Calculated properties

Sc6Sn2O in Fm-3m | DFT-LDA | theoretical band gap Eg 0.00 eV
CaTiO3 in R3c | SCAN0 | theoretical band gap Eg 5.46 eV; vs expt.: CaTiO3 (orthorhombic, Pnma): band gap = 3.6 eV
monoclinic ordered Cu2Si0.5Ge0.5Se3 in Cm, monoclinic | revTPSS | theoretical band gap Eg 0.00 eV
cubic Ti6PtAu in Pm-3, cubic, using the Ti6PtIn cell parameters | DFT (PBEsol) | theoretical band gap Eg 0.00 eV
CsK3Au2Sb2 in Pm | r2SCAN meta-GGA | theoretical band gap Eg 1.12 eV
tetragonal MgZn2S3 in I-4m2, tetragonal, [001]–[110] shear strain: +2.25% | evGW0@r2SCAN | theoretical band gap Eg 4.12 eV
orthorhombic TiCu2Ir in Pmm2, orthorhombic | DFT-LDA | theoretical band gap Eg 0.00 eV
LiBeAs in P4/nmm, -3% biaxial strain in the (100) plane | DFT (PBEsol) | theoretical band gap Eg 0.63 eV
Mg4CuGa in I422, -3% biaxial strain in the (100) plane | HSE03 | theoretical band gap Eg 0.00 eV
hexagonal RbZn5 in P6/mmm, hexagonal | HSE06 hybrid DFT | theoretical band gap Eg 0.00 eV
rhombohedral germanium monosulfide in R-3m, rhombohedral | MVS | theoretical band gap Eg 0.23 eV; vs expt.: GeS (Pnma): band gap = 1.77 eV (298 K)
rhombohedral Sn2GePb5 in R3m, rhombohedral | HISS | theoretical band gap Eg 0.00 eV
monoclinic TaMo in C2/m, monoclinic | r2SCAN meta-GGA | theoretical band gap Eg 0.00 eV
tetragonal Ti4RuCu3 in P4mm, tetragonal | PBEsol+DMFT | theoretical band gap Eg 0.00 eV
delafossite PdCoO2 in R-3m | HSE12s | theoretical band gap Eg 0.00 eV; vs expt.: band gap = 0 eV (delafossite, metallic, no gap)
trigonal ordered Sc0.5In0.5N in P3m1, trigonal, -3% [1-100] uniaxial strain | HSE06 hybrid DFT | theoretical band gap Eg 2.34 eV
tetragonal BeZn2CdTe4 in P-42m, tetragonal | PBEsol+D3(BJ) | theoretical band gap Eg 1.29 eV
Rb2AuCuSe2 in C2/m | optB88-vdW | theoretical band gap Eg 1.34 eV
rhombohedral Y2PdTe in R3m, rhombohedral | HSE06 hybrid DFT | theoretical band gap Eg 0.00 eV
trigonal CrTiSi3C5 in P3m1, trigonal, (0001) biaxial strain, ε = +1% | r2SCANh | theoretical band gap Eg 0.82 eV
Bi2Se2Te in Cm | HISS | theoretical band gap Eg 0.93 eV; vs expt.: Bi2Se2Te (alloy, R-3m): band gap = 0.25 eV (ARPES at 10-80 K)
orthorhombic Nb3W2 in Fmmm, orthorhombic | HSE06 hybrid DFT | theoretical band gap Eg 0.00 eV
Al2Se3 in Cc, -1% biaxial strain in the (001) plane | PBEsol+D3(BJ) | theoretical band gap Eg 1.96 eV; vs expt.: unstrained Al2Se3 (Cc): band gap = 3.1 eV
tetragonal rubidium tetrabromozincate in I4/mmm, tetragonal | rSCAN | theoretical band gap Eg 2.82 eV